Simulation summary

compound	symmetry	case	functional	remark	result	observed
AlB2-type Ga₂Ba	-	neutral H in an interstitial position (Hᵢ), 24-atom supercell, Ba-rich conditions	r2SCAN+SOC	-	E_form -0.3 eV	-
Pd₂PtRu₃Si₃	Pm	neutral Pt vacancy (V_{Pt}), supercell of 36 atoms	rev-vdW-DF2	-	DOS within ~0.4 eV of EF 0.712 states/eV per atom	-
BiAg₃Se₄	Pmn2₁	neutral Se vacancy (V_{Se}) (site 1 of 3), supercell of 32 atoms	r²SCAN	doubtful: the cells may differ in a second way, such as a distortion that only some of them made, so their differences needn't come from the stated change	DOS within ~0.4 eV of EF 0.513 states/eV per atom	-
Bi₄Te₄SeS	P2/m	-	PET-OMAD-S+D3(BJ) (machine-learned potential)	-	incompressibility 44 GPa	-
InPd₆W	P4/mmm	neutral Pd vacancy (V_{Pd}) (next to 2 In, 8 Pd and 2 W), supercell of 32 atoms	vdW-DF3-opt2	-	DOS within ~0.4 eV of EF 0.673 states/eV per atom	-
α-cristobalite GeO₂	P4₁2₁2	Ag replacing Ge (Ag_{Ge}), 1 in every 8 substituted	HISS	-	calculated largest gap near EF 2.430 eV; calculated energy separation between the highest filled and lowest empty states 1.058 eV; total spin magnetic moment of the cell 1 μ_B; max. atomic spin moment ms 0.385 μ_B	undoped GeO2 (rutile, P42/mnm): band gap 4.68 eV
zinc-blende InSb	F-43m	Gd substituting for In, 25% Gd	HSE	-	calculated largest gap near EF 1.141 eV; calculated energy separation between the highest filled and lowest empty states 1.141 eV; total spin magnetic moment of the cell 7 μ_B; max. atomic spin moment ms 6.923 μ_B	undoped InSb (zincblende, F-43m): band gap 0.18 eV (298 K)
Cu₂SrSiS₄	I4̄2m	In replacing Si (In_{Si}), 1 in every 4 substituted	WC	doubtful: the moment doesn't fit the electron count, so bands are partly filled on this k-mesh	total spin magnetic moment of the cell 0.812 μ_B; max. atomic spin moment ms 0.052 μ_B	-
PdAgSn2	P-3m1	-	GGA-PBEsol	-	minimum optical phonon frequency ω_min at the Γ point (imaginary modes negative) 92.10 cm-1	-
IrRu (001) surface	Pmma	t_film = 18.8 Å	GGA-PBEsol	doubtful	DOS within ~0.2 eV of EF 1.069 states/eV per atom	-
Ti₂Ba₂O₅	P4/mmm	neutral Ba vacancy (V_{Ba}) (8-fold site), pure-element reservoirs, 36-atom supercell	SCAN+rVV10	doubtful: it includes the strain energy of another functional's geometry	E_form 4.0 eV	-
cubic NaO₃Cl (110) surface	-	t_film = 9.3 Å	HSE	-	valence band maximum below the vacuum level 7.5 eV	-
PuBi	Fm-3m	-	HSE	-	DOS within ~0.4 eV of EF 1.385 states/eV per atom; spin polarization near the Fermi level 80.26 %; max. atomic spin moment ms 5.121 μ_B	ordered moment 0.5 μB (for Pu)
PtSnTiS₆	R3	two-dimensional (2D) nanosheet, 4 monolayers	rVV10	doubtful	conduction band minimum below the vacuum level 5.6 eV	-
Ta2W3	R-3m	(0001) surface, 13.9 Å film	HSE	-	electron work function 3.9 eV	-
ordered SnS₁.₅Se₀.₅	Cm	two-dimensional (2D) nanosheet, thickness 1 layer	r2SCAN+D3(BJ)	doubtful	valence band maximum below the vacuum level 6.7 eV	-